DFT results

IrPtO4 in P-3m1 by PBE+D3(BJ) => volume 11.9 Å³ per atom
hafnium zirconium nitride HfZr₄N₅ in I4/m, #87, +1.2% biaxial strain in the (100) plane by DFT-PBE => volume 12.2 Å³ per atom
copper antimony disulfide in Pnma, #62, +5.4% shear strain between [100] and [001] by PET-MAD-S 1.6 (machine-learned potential) => strain energy Es 4.009 meV atom⁻¹, τ_shear 1.155 GPa
intermetallic TiCoCuAl in P4mm, #99 by DFT-PBEsol => DOS within ~0.2 eV of EF 0.693 states/eV per atom, Fermi-surface average of vF 2.982 10⁵ m/s, Hill-averaged shear modulus GH 70.58 GPa, VRH Young's modulus 184.6 GPa, c11 225.8 GPa, c12 114.5 GPa
intermetallic Ru₂FeSn in Fm3̄m, #225 by DFT-r2SCAN => total magnetic moment per atom 1.08 μB/atom [experimental value: saturation moment per atom 0.825 μB (Heusler, 77 K, in a field of 7 kOe)]
Cu₂STe in P3m1, #156 by PET-OMAD-S (machine-learned potential) => bulk modulus B 75 GPa
GaSbSeTe2 in R3m by DFT (LDA) => softest optical mode frequency at q = 0 (negative if unstable) 34.58 cm⁻¹
intermetallic Ta₄Mo₂RuCo in R3̄m, #166, +1% biaxial strain in the (0001) plane by DFT-PBEsol => total magnetic moment per atom 0.14 μB/atom
silver telluride in F4̄3m, #216, at 1 GPa by PBE+D3(BJ) (remark: doubtful: the average over energy may be far from the value at the Fermi level itself, and can even change the other way) => DOS within ~0.2 eV of EF 0.112 states/eV per atom
CN₄Nb₂Ti₃ in R3m, #160 by DFT-PBEsol => DOS within ~0.2 eV of EF 0.364 states/eV per atom
gallium phosphide by DFT-r2SCAN => Hill-averaged shear modulus GH 57.43 GPa, VRH Young's modulus 142.0 GPa, c11 141.0 GPa, c12 63.85 GPa, c44 74.97 GPa [experimental value: shear modulus 56.5 GPa, Young's modulus 140 GPa, C11 140 GPa, C12 62.03 GPa, C44 70.47 GPa (zincblende, single crystal, 300 K, n-type, 1-8e16 cm-3)]
LiFe6Ge4 in R-3m, +0.75% biaxial strain in the (0001) plane by PET-OMat-S (machine-learned potential) => volume 13.1 Å³ per atom [experimental value: unstrained LiFe6Ge4 (R-3m): volume 13.13 Å³/atom (diffraction)]
Ge₃SiSn₂ in P3m1, #156, +2% biaxial strain in the (0001) plane by r2SCAN+rVV10 => DOS within ~0.2 eV of EF 0.042 states/eV per atom
FePd3Cu3Al in P-4m2 by EAM (force field) (remark: without LO-TO splitting) => top zone-centre optical mode 278 cm⁻¹
CsTiOSe in Pmm2 by DFT-PBEsol => DOS within ~0.2 eV of EF 0.488 states/eV per atom, Fermi-surface average of vF 1.893 10⁵ m/s, spin polarisation near the Fermi level 91.37 %, max. atomic spin moment ms 0.544 Bohr magnetons
intermetallic Ru₂PtAgAl₂ in P4mm, #99 by SevenNet-0 (machine-learned potential) (remark: doubtful: it relaxed to a cell whose proportions differ from the given one's by over 8%) => softest optical mode frequency at q = 0 (negative if unstable) 64.04 cm⁻¹